Compound, Symmetry, System, experiment, Theory, Remark, Result
Al1 C1 Ta1 Zr1(10-10) surface, P6_3mc, 5.5 Å film, -, HSE12s, -, work function 4.28 eV
CoNi3Cu2Al6, Amm2, -, -, LDA, -, density of states within about 0.4 eV of the Fermi level 0.393 states/eV per atom
As2 Ni2 Yb1, Fmmm, -, -, PBEsol, doubtful: it relaxed to a cell whose proportions differ from the given one's by over 8%, elastic Debye temperature 301.4 K
Cd1 Ge1 K2 O4, I-4, -, -, HSE06, -, calculated band gap 4.05 eV
Hg1 K2 Te2, Ibam, "Se at the Te position, 1 in 12", -, optPBE-vdW, doubtful: it includes the strain energy of another functional's geometry, substitution energy -0.18 eV
Co1 Pt2(100) surface, I4/mmm, 6.7 Å film, -, r2SCAN+rVV10, -, work function 4.85 eV
Hf2 Nb1 S3 Te3, P3m1, "Ta at the Nb position, 1 in 4", -, r2SCAN+D3(BJ), -, substitution energy 0.15 eV
Ca3 Cu2 Ga9, Immm, "Si at the Ga position (6-fold site), 5.56% Si", -, HSE06, -, density of states within about 0.4 eV of the Fermi level 0.214 states/eV per atom
LaPt2B2C (lanthanum platinum borocarbide), I4/mmm, "Ge at the C position, 1 in 5", -, HSE06, -, density of states within about 0.4 eV of the Fermi level 0.294 states/eV per atom
Ga4 La2 Sc1 Zn3, C222, "Sn at the Zn position (4-fold site), 1 in 9", -, HSE06, -, density of states within about 0.4 eV of the Fermi level 0.310 states/eV per atom
Ag1 La1 Pt4, F-43m, "Cd at the Ag position, 1 in 4", -, HSE06, -, density of states within about 0.4 eV of the Fermi level 0.433 states/eV per atom
rhombohedral indium oxide, -, "vanadium at the In position, 1 in 16", -, DSH, -, net spin moment of the cell 2 μB; largest spin moment on one atom 1.891 μB
In3Al5N8, Cm, "neutral N vacancy (site 5 of 8), 48-atom cell", -, PBEsol, -, calculated widest gap near the Fermi level 1.966 eV; calculated gap between filled and empty levels 0.000 eV
β-Li3TaO4, C2/c, "Ru substituting for Ta, 1 in 4", -, LDA, -, net spin moment of the cell 3 μB; largest spin moment on one atom 1.773 μB
Ag1 Au3 La4, Pm, "Ba at the La position (site 4 of 4), 1 in 16", -, r2SCAN, -, substitution energy 0.51 eV
LuVO4 (lutetium orthovanadate), C2/c, "In at the vanadium position, 1 in 4", -, vdW-DF2, -, net spin moment of the cell 2 μB; largest spin moment on one atom 0.494 μB
Ir1 La6 Te2, P31m, -, -, HSEsol, -, density of states within about 0.4 eV of the Fermi level 0.811 states/eV per atom
BaSnO3 (barium stannate), R-3, -, "BaSnO3 (cubic perovskite, Pm-3m): smallest direct gap 3.57 eV (single crystal, 300 K, STEM-EELS)", HSE06, -, calculated smallest direct gap 4.907 eV
Al2 As4 Ba2 Mg1, P-1, "Ag at the Mg position, 1 in 4", -, PET-OMAD-S+D3(BJ) (machine-learned potential), -, substitution energy 1.81 eV
Cu1 Mo1 Ti2, Fm-3m, -, -, EAM (force field), -, volume 15.9 Å³/atom
Cs4AgI3, Cmmm, "Se substituting for I (site 2 of 2), 1 in 12", -, WC, -, net spin moment of the cell 1 μB; largest spin moment on one atom 0.423 μB
Al1 Ga1 In6 N8, Cm, "neutral missing N atom (site 4 of 8), 32-atom cell, from the pure elements", -, PBEsol, -, formation energy 2.09 eV
Au3 Bi1 In1 Sn1, R3, -, -, MS0, -, density of states within about 0.4 eV of the Fermi level 0.406 states/eV per atom
Cu10 In1 La1, Pmmm, "neutral missing Cu atom (site 4 of 5), 24-atom cell", -, r2SCAN, -, density of states within about 0.4 eV of the Fermi level 0.397 states/eV per atom